crystal; symmetry; system; theory; remark; result; expt.
NbZrSiGe; Pmmm; under biaxial strain of -1% in the (100) plane; PBEsol; -; "electronic DOS in a window of about ±0.2 eV centered on the Fermi energy 0.581 states/eV per atom; mean Fermi speed 5.158 10⁵ m/s; total energy per atom referenced to zero strain 1.928 meV per atom; ⟨σ_∥⟩ (tension positive) -1.843 GPa"; -
Cs3O4F; I4/mmm; at 8 GPa; r2SCAN; -; "a 4.031 Å; c lattice constant 19.27 Å; mass density 5.109 g cm⁻³; average nearest-neighbor distance ⟨d_NN⟩ 2.030 Å; smallest first-neighbour distance of oxygen 1.332 Å; maximum first-shell O–neighbour separation r_max 1.332 Å"; -
CaTe; R-3m; -; HSE06+D3(BJ); -; mean atomic volume 39.6 Å3/atom; CaTe (Fm-3m): volume = 31.93 Å³/atom (diffraction)
cubic antiperovskite Sr3SiO; -; -; PBEsol; without LO-TO splitting; highest optical phonon frequency at Γ 286 1/cm; -
FeCo2Zn; Fm-3m; -; PBEsol; -; mean atomic volume 11.0 Å3/atom; -
LiAg9; Pmmm; cell parameters taken from Ag9Cu; r2SCAN+SOC; doubtful: the k-mesh, or the interpolation on it, may be too coarse; electronic DOS in a window of about ±0.2 eV centered on the Fermi energy 0.249 states/eV per atom; -
SnIr7; Fm-3m; +0.8% uniaxial strain parallel to [110]; r2SCAN; -; "electronic DOS in a window of about ±0.2 eV centered on the Fermi energy 0.748 states/eV per atom; total energy per atom referenced to zero strain 1.311 meV per atom; uniaxial stress (tension positive) 3.567 GPa"; -
Cu2AgCo; P2/m; -; LDA; -; frequency of the lowest Γ-point optical mode (negative values denote imaginary frequencies) 86.81 1/cm; -
AlSBr; P2_1/m; -; rSCAN; -; computed band gap E_g 3.59 eV; -
In5Te6; C2/m; (010) in-plane biaxial strain of -4.5%, no out-of-plane cell relaxation; HSE06; -; "electronic DOS in a window of about ±0.4 eV centered on the Fermi energy 0.238 states/eV per atom; total energy per atom referenced to zero strain 37.80 meV per atom; ⟨σ_∥⟩ (tension positive) -5.026 GPa"; -
Al2Pt4MnCr; P4/mmm; -; OFR2; not the ground state; "electronic DOS in a window of about ±0.2 eV centered on the Fermi energy 0.553 states/eV per atom; electron spin polarization in an energy window around E_F 48.55 %; largest on-site spin moment 3.781 Bohr magnetons"; -
Li3Ag5; P4/mmm; under 12 GPa pressure; optB88-vdW; -; computed band gap E_g 0.00 eV; -
PdCo4; I4/mmm; under biaxial strain of +0.75% in the (100) plane; MEAM (force field); -; mean atomic volume 12.0 Å3/atom; -
CuNpPO; P4/nmm; +0.8% uniaxial strain parallel to [001]; PBEsol+SOC; -; "electronic DOS in a window of about ±0.2 eV centered on the Fermi energy 1.273 states/eV per atom; largest on-site spin moment 2.793 Bohr magnetons; magnitude of the largest atomic orbital magnetic moment 2.333 Bohr magnetons"; -
L12 Al3U; -; uniaxially strained by +2.25% along [001], zero transverse strain; PBEsol; "not the ground state; doubtful"; mean Fermi speed 1.841 10⁵ m/s; -
Ba2GeTe3; P-3m1; -; PBEsol; -; frequency of the lowest Γ-point optical mode (negative values denote imaginary frequencies) 26.40 1/cm; -
Li2CN2; I4/mmm; -; PBEsol; -; computed lowest direct bandgap 3.645 eV; -
Au4CaP2; R-3m; -; PBEsol; -; E_f -0.28 eV/atom; -
Ti2Au2AlIn; P-4m2; -; HSEsol+SOC; -; "elastic stiffness coefficient c13 108.2 GPa; elastic stiffness coefficient c33 197.3 GPa; elastic stiffness coefficient c44 75.05 GPa; Poisson's ratio (Hill) 0.306; longitudinal wave velocity of the polycrystalline aggregate 4.883 km s⁻¹; transverse wave speed c_T in a polycrystalline solid 2.579 km s⁻¹"; -
Ge2TeSe; P4/mmm; -1% uniaxial strain parallel to [110]; LDA; -; mean atomic volume 22.8 Å3/atom; -
AgPd4Mo; Pmmm; under biaxial strain of -1.2% in the (010) plane; PBEsol+DMFT; -; computed band gap E_g 0.00 eV; -
Mo3WSe8; P-6m2; under biaxial strain of -1% in the (0001) plane; r2SCAN+D3(BJ); -; computed lowest direct bandgap 1.478 eV; -
CaZnSeTe; R3m; -; AM05; doubtful: the cell is unstable against strain in DFT; "elastic stiffness coefficient c11 42.39 GPa; elastic stiffness coefficient c12 25.13 GPa; elastic stiffness coefficient c13 26.56 GPa; elastic stiffness coefficient c33 85.30 GPa; elastic stiffness coefficient c44 -9.23 GPa"; -
Sr2PtAuGa12; I4/mmm; +3% biaxial strain in the (100) plane; HSE06; -; computed band gap E_g 0.00 eV; -
Ga2In2BAs5; Cm; +1% uniaxial strain parallel to [100]; MACE-MPA-0 (machine-learned potential); -; mean atomic volume 24.0 Å3/atom; -
TeBiCl; P3m1; -; r2SCAN+D3(BJ); -; computed lowest direct bandgap 1.588 eV; TeBiCl (polar hexagonal layered, P63mc): band gap = 0.7 eV (optical spectroscopy)
Sr2CaNAs; P4/mmm; -; PET-OMat-S (machine-learned potential); without LO-TO splitting; highest optical phonon frequency at Γ 292 1/cm; -
Pb3Zn2S4Se; R3m; on the lattice of Pb3Cd2S4Se; PBEsol; -; effective mass of electrons 0.23 m0; -
HHgOF; Pmn2_1; cell parameters taken from HCdOF; PBEsol; -; computed lowest direct bandgap 0.287 eV; -
MnNi5; P-62m; -2.25% biaxial strain in the (0001) plane; PBEsol; -; mean atomic volume 10.3 Å3/atom; -
SnPt2SSe5; P3m1; -1.2% biaxial strain in the (0001) plane; r2SCAN-L; doubtful; computed band gap E_g 0.50 eV; -
Ga4PAsSb2; Amm2; under 0.5 GPa pressure; PBEsol; -; "reflectivity R(λ = 589 nm) 41.21 %; refractive index at 589 nm 4.225; extinction coefficient k at 589 nm 1.202; refractive index at 193 nm 0.909; extinction coefficient k at 193 nm 2.490"; -